- YBiSbO4Br (I4/mmm), +0.75% biaxial strain in the (001) plane: PBEsol V/N 17 A^3/atom
- KBaTi2O6 (P4/mmm, no. 123): LDA V/N 12 A^3/atom
- AlWCN (P3m1): PET-OMAD-S (machine-learned potential) V/N 12 A^3/atom
- LaVAs2Cl2 (Pm, no. 6): PBE+D3(BJ) V/N 24 A^3/atom
- antimony(III) bromide (SbBr3) (C2/m, no. 12), -1.6% uniaxial strain along [100]: r2SCAN+D4 V/N 34 A^3/atom [experiment: unstrained SbBr3 (P212121): volume = 34.39 Å³/atom (diffraction)]
- CuZnAlBi2 (Pmmm): PBE V/N 24 A^3/atom
- HgRuP2 (R3m, no. 160): SevenNet-l3i5 (machine-learned potential) V/N 21 A^3/atom
- Zn2InAlO5 (P6_3/mmc, no. 194): r2SCAN+rVV10 V/N 11 A^3/atom